Computed values

intermetallic Fe₂Co₃Ni₃ (P4mm) by SevenNet-0 (machine-learned potential) → softest optical mode frequency at q = 0 (negative if unstable) 114.5 cm-1
In (C2/m) by PBE → atomic volume 27.6 Å³ per atom [measured: In (I4/mmm): volume 26.02 Å³/atom (diffraction)]
titanium palladium nickel silicide (TiPdNi₂Si₄) (Pm), -1% biaxial strain in the (001) plane by PET-OMat-S (machine-learned potential) → atomic volume 13.8 Å³ per atom
L10 FePt (P4/mmm) by EAM (force field) → softest optical mode frequency at q = 0 (negative if unstable) 160.9 cm-1